## Na3Cu2SbO6 in C2/m, Ag_Cu defect, 1 out of 6
HSE06 results
remark: not the ground state
calculated widest band gap in the vicinity of the Fermi level: 2.195 eV
calculated occupied-unoccupied gap: 2.195 eV
total spin magnetic moment of the cell: 4 μB
highest spin moment of any atom: 0.746 μB

## Ga5AlAs5Sb in Pm
HSE06 results
calculated widest band gap in the vicinity of the Fermi level: 0.991 eV
calculated occupied-unoccupied gap: 0.991 eV

## GeBi4Te7 in P-3m1
OFR2 results
calculated widest band gap in the vicinity of the Fermi level: 0.645 eV
calculated occupied-unoccupied gap: 0.645 eV
expt.: band gap = 0.21 eV (electrical resistivity)

## YSc6InN8 in R3m, In_Sc^0 defect (site 3 of 6), supercell of 48 atoms
HSE12 results
calculated widest band gap in the vicinity of the Fermi level: 1.797 eV
calculated occupied-unoccupied gap: 1.797 eV

## InGa2AlP4 in P3m1
vdW-DF-C09 results
calculated widest band gap in the vicinity of the Fermi level: 1.030 eV
calculated occupied-unoccupied gap: 1.030 eV

## monoclinic wolframite ScNbO4, Cu_Nb defect, 1 out of 4
HSE06 results
calculated widest band gap in the vicinity of the Fermi level: 3.096 eV
calculated occupied-unoccupied gap: 1.490 eV
expt.: undoped ScNbO4 (monoclinic wolframite-type, P2/c): band gap = 4.8 eV (powder, UV-vis diffuse reflectance)

## Hf2PtS6 in P-3m1
optB86b-vdW results
calculated widest band gap in the vicinity of the Fermi level: 0.740 eV
calculated occupied-unoccupied gap: 0.740 eV

## LiCaAs in P4/nmm, Li_Ca^0 defect, supercell of 24 atoms
HSE06 results
calculated widest band gap in the vicinity of the Fermi level: 1.813 eV
calculated occupied-unoccupied gap: 0.000 eV

## TaIrZn2 in F-43m, Al_Zn defect (next to 4 Ir and 4 Zn), 1 out of 16
HSEsol results
calculated widest band gap in the vicinity of the Fermi level: 0.348 eV
calculated occupied-unoccupied gap: 0.000 eV

## HgPo in P3_121
DD-RSH-CAM results
calculated widest band gap in the vicinity of the Fermi level: 0.539 eV
calculated occupied-unoccupied gap: 0.539 eV

## In6AlP6As in R3m
r2SCAN+D3(BJ) results
calculated widest band gap in the vicinity of the Fermi level: 0.899 eV
calculated occupied-unoccupied gap: 0.899 eV

## NaLiSeO4 in I-4
HSE06 results
calculated widest band gap in the vicinity of the Fermi level: 6.180 eV
calculated occupied-unoccupied gap: 6.180 eV

## Cu6MnWSe8 in P-4m2, Se_Cu^0 defect (site 2 of 3), supercell of 32 atoms
HSE06 results
calculated widest band gap in the vicinity of the Fermi level: 0.218 eV
calculated occupied-unoccupied gap: 0.218 eV
total spin magnetic moment of the cell: 7 μB
highest spin moment of any atom: 4.131 μB

## HfSnS2Se2 in P3m1, Ta substituting for Sn (next to 6 Se), 1 in 8
r2SCAN+D3(BJ) results
remark: doubtful: the moment doesn't fit the electron count, so bands are partly filled on this k-mesh
calculated widest band gap in the vicinity of the Fermi level: 0.438 eV
calculated occupied-unoccupied gap: 0.000 eV

## Hf2N2O in I4/mmm, Cl substituting for O, 1 in 5
HSE06 results
calculated widest band gap in the vicinity of the Fermi level: 2.581 eV
calculated occupied-unoccupied gap: 0.000 eV

## SiSb4Te7 in P-3m1, P_Te defect (site 4 of 4), 1 out of 28
rVV10 results
calculated widest band gap in the vicinity of the Fermi level: 0.224 eV
calculated occupied-unoccupied gap: 0.000 eV

## MgMoO4 in Cmcm, Cu_i^0 defect, supercell of 36 atoms
DD-r2SCANH results
remark: doubtful
calculated widest band gap in the vicinity of the Fermi level: 3.371 eV
expt.: MgMoO4 (C2/m): optical gap = 4.97 eV (the energy at which the edge's Urbach tails converge, from 100 to 500 K, by optical absorption, on a single crystal)

## Ga3AlPAs3 in Pmm2, Si_Al defect, 1 out of 4
BEEF-vdW results
calculated widest band gap in the vicinity of the Fermi level: 0.979 eV
calculated occupied-unoccupied gap: 0.000 eV

## Sc4InAlN6 in P3m1
EV93 results
calculated widest band gap in the vicinity of the Fermi level: 0.814 eV
calculated occupied-unoccupied gap: 0.814 eV

## CuIn4AlSe8 in P-42m
DD-r2SCANH results
calculated widest band gap in the vicinity of the Fermi level: 1.418 eV
calculated occupied-unoccupied gap: 1.418 eV

## Ca2BiI in R-3m, S_I defect, 1 out of 7
HSE06 results
calculated widest band gap in the vicinity of the Fermi level: 1.277 eV
calculated occupied-unoccupied gap: 0.000 eV

## Hg2GeSiP4 in I-4
r2SCAN+rVV10+SOC results
calculated widest band gap in the vicinity of the Fermi level: 0.975 eV
calculated occupied-unoccupied gap: 0.975 eV

## hexagonal GdInO3, F_O defect (site 4 of 4), 1 out of 18
GGA-PBEsol results
calculated widest band gap in the vicinity of the Fermi level: 1.421 eV
calculated occupied-unoccupied gap: 0.000 eV

## SrScPO in Pmc2_1, N_O defect, 1 out of 8
HSE06 results
calculated widest band gap in the vicinity of the Fermi level: 2.206 eV
calculated occupied-unoccupied gap: 0.000 eV

## ScAlO3 perovskite in Pnma, H substituting for O (site 1 of 2), 1 in 24
DD-RSH-CAM results
calculated widest band gap in the vicinity of the Fermi level: 5.763 eV
calculated occupied-unoccupied gap: 2.336 eV
total spin magnetic moment of the cell: 1 μB
highest spin moment of any atom: 0.527 μB

## Be4FeSi in F-43m
HSE06 results
calculated widest band gap in the vicinity of the Fermi level: 1.359 eV
calculated occupied-unoccupied gap: 1.359 eV

## In5Al3As2Sb6 in Pm, Te_As defect (next to 3 Al and 1 In), 1 out of 4
HSE06 results
calculated widest band gap in the vicinity of the Fermi level: 0.620 eV
calculated occupied-unoccupied gap: 0.000 eV

## SrAl2As2 in R-3m
HSE06 results
calculated widest band gap in the vicinity of the Fermi level: 0.616 eV
calculated occupied-unoccupied gap: 0.616 eV

## PbC2N2S2 in C2/c
DD-RSH-CAM results
calculated widest band gap in the vicinity of the Fermi level: 4.132 eV
calculated occupied-unoccupied gap: 4.132 eV

## Sr6Sn2O in P2_1/c
HSEsol results
remark: doubtful
calculated widest band gap in the vicinity of the Fermi level: 0.473 eV
calculated occupied-unoccupied gap: 0.473 eV

## WMo3S6Te2 in Pm, Nb_Mo defect (site 1 of 3), 1 out of 6
HSE06 results
calculated widest band gap in the vicinity of the Fermi level: 0.666 eV
calculated occupied-unoccupied gap: 0.000 eV

## SnSb2Te4 in R-3m, Li_Sn defect, 1 out of 4
optB88-vdW results
calculated widest band gap in the vicinity of the Fermi level: 0.524 eV
calculated occupied-unoccupied gap: 0.000 eV